First-principles data

Formula; Space group; Case; Method; Remark; Result; measured
SnC2O4; C2/c; -; HSE06 hybrid DFT; -; calculated energy band gap 3.82 eV; -
theta-CuAl2; I4/mcm; -; r2SCAN+rVV10, from the Fermi surface; -; average plasma frequency ω_p 8.57 eV; -
SrCaRhH6; F-43m; -; phonons alone in r2SCAN, at 300 K; -; electron mean free path λ at 300 K (r2SCAN) 17.9 nm; -
Cu2ZnSiSe4; I-42m; -; r2SCAN meta-GGA; -; "electron DOS mass 0.13 m₀; lightest principal electron mass 0.13 m₀; maximum directional electron effective mass 0.16 m₀; energy separation to the next conduction band at the CBM 1.09 eV; hole DOS mass 1.43 m₀; m_h* along the lightest direction 0.71 m₀"; -
LiLuTl2; P4/mmm; -; linear response in PBEsol, with spin-orbit coupling; -; electron-phonon coupling constant λ including spin-orbit coupling 0.48; -
LaGaTeO6; P312; -; r2SCAN meta-GGA; -; calculated energy band gap 4.04 eV; -
SbOF; P21/c; -; PBE+D3; -; magnetic moment per atom 0.00 μB/atom; -
Cr4AlB4; Immm; -; r2SCAN, from the optical spectrum; -; free-carrier plasma energy 2.66 eV; -
PtAu2Al6; Immm; -; r2SCAN meta-GGA; -; plasma frequency anisotropy ω_p,mid/ω_p,max along the principal axes 0.98; -
CaInAlS4; I-4; -; r2SCAN meta-GGA; -; calculated smallest direct band-gap energy E_g,dir 3.03 eV; -
ZnC2PH6Cl; Cmc21; -; the Bethe-Salpeter equation (on r2SCAN's bands); -; "lowest singlet exciton binding energy from the Bethe–Salpeter equation 1.017 eV; first bright exciton energy above S_1 0.000 meV; energy of the first non-dark singlet exciton relative to the lowest singlet 0.000 meV; total oscillator strength f_tot of the first bright exciton 2.69 per nm³; oscillator strength of the first bright exciton along its strongest polarization direction 8.1 per nm³; singlet–triplet energy gap ΔE_ST 206.3 meV"; -
BaCd2Sb2; P-3m1; -; HSE06 hybrid DFT; -; calculated smallest direct band-gap energy E_g,dir 0.55 eV; -
Na2Zr(OH)6; P-3; -; r2SCAN+rVV10; -; "lowest optic-mode frequency ω_opt,min 117 1/cm; maximum phonon frequency ω_max at Γ (with NAC) 3712 1/cm; in-phase vibration frequency of Na and its periodic replicas 219 1/cm"; -
YNiAsO; P4/nmm; -; r2SCAN meta-GGA; -; formation energy per atom -2.02 eV atom⁻¹; -
LiZn4P3; Cm; -; r2SCAN meta-GGA; -; "electron DOS mass 0.49 m₀; lightest principal electron mass 0.23 m₀; maximum directional electron effective mass 0.28 m₀; energy separation to the next conduction band at the CBM 1.64 eV; hole DOS mass 0.77 m₀; m_h* along the lightest direction 0.27 m₀"; -
Tl2Pb2O3; I213; -; r2SCAN meta-GGA; -; "electron DOS mass 1.82 m₀; lightest principal electron mass 1.13 m₀; maximum directional electron effective mass 1.13 m₀; energy separation to the next conduction band at the CBM 0.00 eV; hole DOS mass 0.93 m₀; m_h* along the lightest direction 1.00 m₀"; -
Li2AgSn2; I41/amd; -; r2SCAN meta-GGA; -; "ρ 5.53 g cm⁻³; energy above the lowest-energy combination of other phases 171 meV atom⁻¹; cohesive energy 2.66 eV atom⁻¹; N(E_F) 0.31 per eV per atom"; -
AuTe2Br; Cmcm; -; r2SCAN, from the Fermi surface; -; average plasma frequency ω_p 1.44 eV; -
RbPN2; I-42d; temperature: 300; Boltzmann equation in PET-MAD, on a structure that the potential relaxed and DFT didn't; -; "orientationally averaged κ_ph at T = 300 K from the BTE with MLIP force constants 7.17 W/(m·K); largest eigenvalue of the κ_l tensor at 300 K (MLIP + BTE) 7.24 W/(m·K); phonon thermal conductivity κ_ph in the direction where it is lowest, from the Boltzmann equation with an ML potential at 300 K 7.03 W/(m·K); ratio of largest to smallest principal lattice thermal conductivity at 300 K from the phonon Boltzmann equation with a machine-learnt potential 1.03; κ_L,avg (300 K, isotopically pure, BTE, MLIP) 7.18 W/(m·K); mode-averaged relative phonon linewidth ⟨Γ/ω⟩ (MLFF + BTE, 300 K) 3.6 %"; -
AlSn4Ta3O13; P1; -; an independent-particle absorption spectrum (r2SCAN, shifted to G0W0's gap); -; "Δn at 285 nm 0.502; refractive index at a wavelength of 285 nm 2.80; calculated absorption onset relative to the band gap 0.57 eV"; -
CaEr4Sn4Te11; P-1; -; r2SCAN meta-GGA; 4f moments left out; magnetic moment per atom 0.00 μB/atom; -
Ni3Sn; P63/mmc; -; r2SCAN meta-GGA; -; ρ(300 K) 11.5 μΩ·cm; resistivity 6.5 μΩ cm (single crystal, 300 K, resistivity with current along c)
NaZnAs; Pnma; -; r2SCAN+rVV10, averaged at 300 K; -; average effective mass of holes 0.70 m₀; -
ThBi3; Pm-3m; -; isotropic Eliashberg theory in r2SCAN; -; T_c obtained from the isotropic Eliashberg equations with the r²SCAN functional 2.8 K; -